DFT results

When Cs5Hg19 (space group I4/m) is calculated with r2SCAN meta-GGA, the unscreened plasma energy of free electrons is 2.25 eV, the least unscreened plasma energy over polarisations is 1.57 eV, the lowest plasmon is 6.43 eV, the sunlight absorbed by an opaque piece is 56 %, the daylight through a 10 nm film is 37 % and the width of hyperbolic range is 0.00 eV.
When Rb2TlSb (space group P2_1/m) is calculated with r2SCAN+rVV10 shifted to the HSE06 gap, the refractive index at long wavelengths is 3.04, the electronic permittivity is 9.22, the refractive index at 589 nm is 2.90, the birefringence at long wavelengths is 1.024, the birefringence at 589 nm is 1.359 and the onset of direct absorption at 1 per μm is 0.91 eV.
We ran r2SCAN+U on Rb2TlCo2F7 (space group Imm2) and found that its electron density of states mass is 37 m_e, its effective density of conduction states at 300 K is 5.8e+21 per cm³, its distance to the next conduction band of its spin is 0.00 eV, its hole mass is 36 m_e, its hole density of states mass is 31 m_e and its effective density of valence states at 300 K is 4.2e+21 per cm³.
When BaEu2Si3O10 (space group P21/m) is calculated with r2SCAN meta-GGA, the volume is 14.0 Å³ per atom.
When La2Th2O7 (space group P-4m2) is calculated with r2SCAN shifted to the HSE06 gap, the refractive index at long wavelengths is 2.02, the electronic permittivity is 4.09, the refractive index at 589 nm is 2.06, the birefringence at long wavelengths is 0.020, the birefringence at 589 nm is 0.023 and the Abbe number is 37.
We ran r2SCAN meta-GGA on La3Rh4Sb4 (space group Immm) and found that its states at the Fermi level is 0.45 per eV per atom.
We ran r2SCAN+rVV10 on C5H5CuIN3O2 (space group P2_1/c) and found that its electron effective mass is 23.00 electron masses.
We ran r2SCAN meta-GGA on Mg2ZnSi2 (space group P-1) and found that its bulk modulus is 68 GPa.
We ran r2SCAN meta-GGA on Zr6Fe2Au (space group Immm) and found that its volume is 19.9 Å³ per atom.
When Rb6Pd2O5 (space group Cm) is calculated with HSE06 hybrid DFT, the calculated least direct gap is 1.65 eV and the calculated band gap with spin-orbit coupling is 1.58 eV.
We ran r2SCAN meta-GGA on ScZr6Zn2 (space group C2/m) and found that its states at the Fermi level is 0.88 per eV per atom.
We ran r2SCAN meta-GGA on Rb2TiCl2F4 (space group C2/m) and found that its electrons per atom (filled shells, Rb 4p) is 6.0, its band centre from the valence band top (filled shells, Rb 4p) is -7.84 eV, its electrons per atom (filled shells, Ti 3d) is 1.9, its band centre from the valence band top (filled shells, Ti 3d) is -3.16 eV, its electrons per atom (filled shells, Cl 3p) is 5.6 and its band centre from the valence band top (filled shells, Cl 3p) is -0.62 eV.
When K3BiZn2O6 (space group C2/m) is calculated with r2SCAN meta-GGA, the volume is 13.7 Å³ per atom.
When SrH2 (space group P6_3/mmc) is calculated with r2SCAN meta-GGA, the gap slope with pressure is 25.2 meV/GPa, the calculated gap slope with log volume is -0.97 eV, the calculated least direct gap slope with log volume is 1.19 eV and the hydrostatic bulk modulus is 38.3 GPa. In the lab, it shows a bulk modulus of 42.4 GPa (extrapolated to zero pressure from above about 7 GPa, at room temperature, by x-ray diffraction under compression, on a powder).
We ran r2SCAN+U on CaLaFeTiO6 (space group Pc) and found that its electron effective mass is 3.90 electron masses.
We ran r2SCAN meta-GGA on Gd2Ni2Cu (space group Immm) and found that its interband ε2 (0.5 eV) is 49, its interband ε2 (0.75 eV) is 40, its interband ε2 (1 eV) is 33, its interband ε2 (1.25 eV) is 27, its interband ε2 (1.5 eV) is 23 and its interband ε2 (2 eV) is 20.
When Ta2CoNiIr2Zn2 (space group P-4m2) is calculated with r2SCAN meta-GGA, the states at the Fermi level is 0.44 per eV per atom.
When CeCrBO5 (space group C2/c) is calculated with r2SCAN+U, the effective density of valence states at 300 K is 3.7e+20 per cm³, the distance to the next valence band of its spin is 0.48 eV and the distance to the valence top of the other spin is 1.59 eV.
We ran r2SCAN meta-GGA on NaAg2AlF8 (space group C2/m) and found that its energy above hull is 51 meV/atom, its cohesive energy is 3.87 eV/atom and its density is 4.34 g/cm³.
We ran r2SCAN meta-GGA on LuSF (space group R-3m) and found that its electron mass (in the ab plane) is 0.54 m_e and its electron mass (along c) is 0.66 m_e.
We ran HSE06 hybrid DFT on Cs4RbK3F8 (space group R-3m) and found that its calculated band gap is 7.52 eV.
We ran r2SCAN+rVV10 on LaRhBr (space group R-3m) and found that its volume is 28.4 Å³ per atom.
We ran r2SCAN meta-GGA on La3Pt2Zn2Si4 (space group Immm) and found that its elastic constant (C44) is 57.2 GPa, its elastic constant (C55) is 54.6 GPa and its elastic constant (C66) is 51.8 GPa.
When HfZrRh2Sb2 (space group R3m) is calculated with r2SCAN+SOC, the valence split off energy is 0.11 eV, the valence spin splitting is 7 meV, the conduction spin splitting is 3 meV and the conduction spin splitting coefficient α is 0.13 eV Å.
When Pt2AuTe3 (space group P-3m1) is calculated with r2SCAN meta-GGA, the states at the Fermi level is 0.36 per eV per atom.
When Rb2EuI4 (space group Pbam) is calculated with r2SCAN+rVV10, the site moments (Eu) is 6.93 μB.
We ran r2SCAN meta-GGA on Sr2AcPaN4 (space group P2/m) and found that its nearest neighbours (Pa–N) is 2.24 Å, its nearest neighbours (Ac–N) is 2.64 Å and its nearest neighbours (Sr–N) is 2.69 Å.
We ran r2SCAN+rVV10 on RbMnSbTe3 (space group P21/m) and found that its mean Bader charge (Rb) is 0.79 e, its mean Bader charge (Mn) is 0.89 e, its mean Bader charge (Sb) is 0.70 e and its mean Bader charge (Te) is -0.79 e.
When ordered Ti3In0.75Al0.25 (space group P4/mmm) is calculated with r2SCAN meta-GGA, the log moment slope with log volume is 1.46 and the hydrostatic bulk modulus is 97.9 GPa.
We ran r2SCAN meta-GGA on CrNiRuAl (space group F-43m) and found that its mean Bader basin volume (Cr) is 10.0 Å³, its mean Bader basin volume (Ni) is 14.1 Å³, its mean Bader basin volume (Ru) is 20.7 Å³ and its mean Bader basin volume (Al) is 5.7 Å³.
We ran r2SCAN+rVV10 on KAgPo (space group P4/nmm) and found that its nearest neighbours (Ag–Po) is 3.00 Å and its nearest neighbours (K–Ag) is 3.55 Å.
When Cr3Fe3GeAs2 (space group P-62m) is calculated with r2SCAN meta-GGA, the colour CIELAB (L*) is 73, the colour CIELAB (a*) is 0.00, the colour CIELAB (b*) is 1 and the colour CIELAB (C*) is 1.